DFT results

C7H10O5 [#4], at p = 2 GPa
functional: HSE06+D3(BJ)
computed direct band gap: 6.271 eV

Sr2AlNbO6 [Fm-3m], +0.75% biaxial strain in the (111) plane
functional: HSE06 hybrid DFT
computed direct band gap: 4.540 eV
elastic strain energy: 1.635 meV atom⁻¹
mean in-plane stress (negative in compression): 2.946 GPa

TiSnPtSe6 [P312]
functional: B3LYP
computed direct band gap: 1.460 eV

MgZnSSe [Pm], +1.6% biaxial strain in the (001) plane
functional: HSE06 hybrid DFT
computed direct band gap: 3.141 eV

Li4AlGa3O8 [#1]
functional: GW (G0W0@HSE06)
computed direct band gap: 6.770 eV

KRbCd2Ir2Cl12 [#5], uniaxial [100] strain of -1%
functional: GLLB-SC
computed direct band gap: 3.813 eV

In2Al3PAs4 [#44], (001) in-plane biaxial strain of +2%
functional: TASK
computed direct band gap: 2.195 eV

C14H12Cl6Si2 [#2]
functional: HSE06+D3
computed direct band gap: 5.255 eV

SiI3At [#31]
functional: mTASK
computed direct band gap: 3.888 eV

TiHf2S3Se3 [#146]
functional: B1WC
computed direct band gap: 1.605 eV

CaMgTi4O10 [Amm2], +0.5% uniaxial strain along [001]
functional: r²SCAN+D3(BJ)
computed direct band gap: 3.219 eV

orthorhombic BaSi2 [#62], (100) in-plane biaxial strain of +2.4%
functional: GW (G0W0@r²SCAN)
computed direct band gap: 1.518 eV
measured: BaSi2 (Pnma): smallest direct gap = 1.39 eV (film, 500 nm, 295 K, direct absorption edge from photocurrent spectrum)

SrLa2PbO6 [#148], lattice parameters set to CaLa2PbO6 values
functional: HSE06 hybrid DFT
computed direct band gap: 5.095 eV
median optical transition energy E_med: 9.985 eV

C4H6I2N2Zn [Cmcm], at 2 GPa
functional: RS-DDH
computed direct band gap: 6.224 eV

Be8CoIrAl2 [#115], +1% [100] uniaxial strain, lateral dimensions fixed
functional: HSE06 hybrid DFT
remark: doubtful: the k-points may have missed a band edge, or a crossing of bands
computed direct band gap: 0.925 eV

C6H8Cl2N2Pd [P2/c], -1% biaxial strain in the (010) plane
functional: B3LYP
computed direct band gap: 3.295 eV

Cu2ZnGeTe4 [#82], at p = 4.5 GPa
functional: HSE06 hybrid DFT
computed direct band gap: 0.919 eV

ordered AlSb0.6As0.4 [#5]
functional: DD-RSH-CAM
computed direct band gap: 2.118 eV

ordered GaTe0.25Se0.75 [#8], +2.4% [010] uniaxial strain, lateral dimensions fixed
functional: vdW-DF-C09
computed direct band gap: 0.583 eV

BiOI, isolated sheet, in-plane strain: +0.75%, biaxial
functional: DFT-LDA
computed direct band gap: 1.902 eV

C6H21GaN3P [#9]
functional: HSE06+D3(BJ)
remark: doubtful: the cell isn't fully relaxed
computed direct band gap: 5.986 eV

GeSc4Se7 [P-3m1], +1.5% uniaxial strain along [11-20]
functional: M08-HX
computed direct band gap: 4.003 eV

C7H5Br2NO2 [P-1]
functional: DD-RSH-CAM
computed direct band gap: 5.292 eV

RbAu2As [#63]
functional: M06-HF
computed direct band gap: 6.035 eV

C28H14O6 [#14]
functional: HSE06+D3(BJ)
computed direct band gap: 1.041 eV

KPbF3 [Pm-3m]
functional: HSE06 hybrid DFT
computed direct band gap: 3.822 eV

Sc3AlO6 [#146]
functional: DFT (PBEsol)
computed direct band gap: 4.446 eV

CCl3F3Si [C2/m], at 1 GPa
functional: DSH
computed direct band gap: 10.58 eV

Cu3NbSe3Te [#160]
functional: DFT-LDA
computed direct band gap: 1.597 eV

Zn2MoO4 [#15], uniaxial [010] strain of +2.4%
functional: HSE06 hybrid DFT
computed direct band gap: 1.175 eV

ZnSn2O3 [#99]
functional: HSE06+D3(BJ)
computed direct band gap: 2.221 eV

Hf3Se5Te [#146]
functional: HSE06+D3(BJ)
computed direct band gap: 1.729 eV